Computed values

We ran LDA on C₃GeSn₄ (space group P6₃mc) and found that its V/N is 17.7 Å3/atom.

Experimentally, unstrained Ba2ClCuO2 (R-3m) has a volume of 24.99 Å³/atom (diffraction). We ran GGA-PBEsol on Ba₂ClCuO₂ (space group R-3m) (-1% biaxial strain in the (0001) plane) and found that its V/N is 24.0 Å3/atom.

When ordered InSe₀.₇₅S₀.₂₅ (space group P-6m2) is calculated with PBE+D3(BJ), the V/N is 28.2 Å3/atom.

When MoSTe (space group R3m) is calculated with optB88-vdW, the V/N is 22.0 Å3/atom.